Task: estimate the DFT-PBEsol result for tetragonal TiCu₃In₄ (space group P4/mmm).
Answer: elastic constant C33 119.4 GPa, elastic constant C44 29.20 GPa, Poisson's ratio (Hill average) 0.357, longitudinal speed of sound in a polycrystal 4.097 km/s, transverse speed of sound in a polycrystal 1.930 km/s and elastic Debye temperature 251.3 K

Task: estimate the r2SCAN+rVV10 result for tetragonal Al₃AsSb₂ (space group P4̄m2) (remark: doubtful: it includes the strain energy of another functional's geometry).
Answer: energy of formation -0.32 eV per atom

Task: estimate the DFT-HSE06 result for orthorhombic HfCrPt₄ (space group Pmmm) (remark: not the ground state; doubtful).
Answer: volume 16.0 Å³ per atom

Q: What does DFT-PBEsol give for NaCl-type magnesium selenide (under an applied pressure of 6 GPa)?
A: The volume is 18.7 Å³ per atom.

Task: estimate the DFT-PBEsol result for V3MoCu4Al4 (space group I4mm).
Answer: energy of formation -0.20 eV per atom

Task: estimate the DFT-PBEsol result for tetragonal ZrInSe (space group P4/nmm).
Answer: volume 21.1 Å³ per atom

Task: estimate the DFT-HSE06 result for orthorhombic In₃Al₂N₅ (space group Imm2).
Answer: calculated band gap 1.80 eV
Experimentally, Al0.40In0.60N (alloy, P63mc) has an optical gap of 2.3 eV (film, 298 K, apparent gap, high residual carrier concentration, optical transmittance).

Q: What does DFT-PBEsol give for GaInB3As5 (space group Cm)?
A: The energy of formation is 0.06 eV per atom.

Q: What does BEEF-vdW give for tetragonal LaNaOTe (space group P4/nmm)?
A: The bulk modulus is 49 GPa.

Q: What does DFT-PBEsol give for Sc2GeTe (space group P63/mmc) (+3.6% uniaxial strain along [11-20])?
A: The volume is 22.8 Å³ per atom.

Q: What does PET-OMat-S (machine-learned potential) give for cubic V₂MoRh (space group Fm3̄m)?
A: The energy of formation is -0.21 eV per atom.

Q: What does DFT-r2SCAN give for rhombohedral TiSiCSn (space group R3m)?
A: The lowest optical phonon at the zone centre (negative if imaginary) is 73.63 cm⁻¹.

Task: estimate the BLYP result for trigonal CoCu₂In₂ (space group P3m1) (under an applied pressure of 8 GPa) (remark: doubtful).
Answer: largest spin moment on one atom 0.260 μB

Q: What does TM give for tetragonal Mg₄ZnGa (space group P4/mmm)?
A: The volume is 19.0 Å³ per atom.

Task: estimate the AM05 result for anti-ReO3 tricopper nitride (+3% strain along [111], no Poisson relaxation) (remark: without LO-TO splitting).
Answer: top optical phonon 640 cm⁻¹
Measurements on Cu3N (cubic anti-ReO3, Pm-3m) find a highest zone-centre phonon of 629.1 cm⁻¹ (film, FTIR reflectivity and transmissivity).

Q: What does SevenNet-0 (machine-learned potential) give for Ga4PAsSb2 (space group Amm2)?
A: The bulk modulus is 48 GPa.

Task: estimate the AM05 result for trigonal SiC (carborundum) (space group P3m1) (uniaxial strain ε = +3% along [112̄0]).
Answer: calculated smallest direct gap 2.686 eV
In the lab, unstrained SiC (3C, F-43m) shows a smallest direct gap of 5.8 eV (X5v-X1c critical point transition, assigned with band calculation, reflectivity).

Q: What does SevenNet-l3i5 (machine-learned potential) give for hexagonal CaZrSe₂ (space group P6₃/mmc)?
A: The energy of formation is -1.49 eV per atom.

Task: estimate the rVV10 result for tetragonal ZrSiTe (zirconium silicon telluride) (space group P4/nmm).
Answer: volume 23.2 Å³ per atom
When it is measured, the volume is 21.66 Å³/atom (295 K, diffraction).

Q: What does DFT-HSE06 give for Cu2NiPt (space group P4/mmm)?
A: The volume is 12.4 Å³ per atom.

Q: What does r2SCANh give for monoclinic ScSb₃Se₄TeS (space group Pm) (remark: doubtful: it includes the strain energy of another functional's geometry)?
A: The energy of mixing from ScSb3Se4Te2 and ScSb3Se4S2 in the Pm structure is 24.61 meV/atom.

Task: estimate the DFT-PBEsol result for monoclinic MgV₂O₆ (magnesium metavanadate) (space group C2/m) (uniaxial strain ε = -3.6% along [100]) (remark: doubtful: a label or description may not fit the structure that was computed).
Answer: lattice constant a 9.540 Å, lattice constant b 3.499 Å, lattice constant c 6.974 Å, density 3.224 g/cm³, mean distance to the nearest neighbour 1.734 Å and shortest distance from Mg to its first shell of neighbours 2.017 Å
As measured, MgV2O6 (C2/m) has a = 9.279, b = 3.502, c = 6.731 Å (powder, X-ray diffraction, on the paper's own axes).

Task: estimate the B3LYP result for monoclinic KNaMg₂Ge₄O₁₀F₂ (space group C2/m) (with the lattice vectors of KNaMg₂Si₄O₁₀F₂).
Answer: calculated smallest direct gap 5.813 eV

Task: estimate the PET-OMat-S (machine-learned potential) result for orthorhombic V₆Mo₃MnCr₂ (space group Cmmm) (+2.4% strain along [010], no Poisson relaxation).
Answer: lowest optical phonon at the zone centre (negative if imaginary) 137.9 cm⁻¹

Q: What does DFT-HSE06 give for Ir3Pd3Ge2Si (space group P-6)?
A: The density of states within about 0.2 eV of the Fermi level is 0.461 states/eV per atom.

Task: estimate the TM result for monoclinic HfGe (space group P2₁/m).
Answer: density of states within about 0.4 eV of the Fermi level 0.354 states/eV per atom

Task: estimate the r2SCAN+SOC result for Al4InNPAs3 (space group Cm).
Answer: volume 20.5 Å³ per atom

Task: estimate the DFT-PBEsol result for orthorhombic Ca₂MgPAs (space group Cmc2₁).
Answer: mean electron mass 0.34 electron masses

Q: What does DFT (LDA) give for rhombohedral MgCrF₆ (space group R3̄)?
A: The density of states within about 0.2 eV of the Fermi level is 0.878 states/eV per atom, the spin polarisation near the Fermi level is 100 % and the largest spin moment on one atom is 1.858 μB.

Q: What does DFT-PBEsol give for orthorhombic Zr₄SnGe (space group Imma)?
A: The bulk modulus is 116 GPa.

Q: What does DFT (LDA) give for cubic NiCu₃ (space group Pm3̄m) (with the lattice vectors of NiPt₃)?
A: The lowest optical phonon at the zone centre (negative if imaginary) is 94.02 cm⁻¹.

Task: estimate the r2SCAN+SOC result for tetragonal TaVMoRu (space group P4mm) (+0.5% (100) biaxial strain).
Answer: density of states within about 0.2 eV of the Fermi level 0.378 states/eV per atom, mean Fermi velocity 3.852 10⁵ m/s, energy relative to the unstrained cell 1.229 meV/atom and mean in-plane stress, positive in tension 2.530 GPa